Calculated properties

formula & space group & case & theory & remark & result & lab value \\
\hline
FeSi2 & P4/mmm & - & PBE & - & lowest ω_opt(Γ) (< 0 if imaginary) 221.9 cm-1 & - \\
CuAsSe2 & P-4m2 & - & PBEsol & - & calculated band-gap energy 0.0 eV & - \\
bayerite H3AlO3 & - & biaxial ε_∥ = -1%, (100) plane & MACE-MPA-0+D3(BJ) (machine-learned potential) & - & volume per atom 7 A^3/atom & - \\
WPI & - & sheet, +3% biaxial strain in its plane & PBE & doubtful & near-Fermi-level density of states (DOS, window half-width ≈ 0.2 eV) 0.408 states/eV per atom & - \\
ordered Cd0.5Zn0.5S & I-42d & - & LDA & - & calculated lowest direct band-gap energy E_dir 1.384 eV & - \\
cubic perovskite BaZrO3 & - & - & PBE & - & calculated band-gap energy 3.2 eV & band gap = 5.0 eV (perovskite, powder, optical spectroscopy) \\
Cs3ScCl6 & Fm-3m & - & r2SCAN & - & volume per atom 37 A^3/atom & volume = 34.44 Å³/atom (293 K, diffraction) \\
ordered Cd0.5Zn0.5Te & P3m1 & -1% uniaxial deformation along [11-20] & r2SCAN & - & directionally averaged hole effective mass (harmonic mean) 0.253 m₀ & - \\
double perovskite Ca2TiSiO6 & - & - & r2SCAN+D3(BJ) & - & volume per atom 10 A^3/atom & volume = 10.17 Å³/atom (diffraction) \\
ordered AlAs0.8Sb0.2 & R3m & at the lattice parameters of Ga5As4Sb & r2SCAN+rVV10 & - & calculated lowest direct band-gap energy E_dir 1.070 eV & - \\
inverse Heusler Mn2CoAl & - & biaxial ε_∥ = +2.4%, (001) plane & PBEsol & doubtful & volume per atom 12 A^3/atom & - \\
TiWTa2 & C2/m & C2/m order with 67% unlike pairs & PBE & - & near-Fermi-level density of states (DOS, window half-width ≈ 0.4 eV) 1.287 states/eV per atom; energy measured from that of the C2/m ordering with an unlike-pair fraction of 44% -8.672 meV/atom & - \\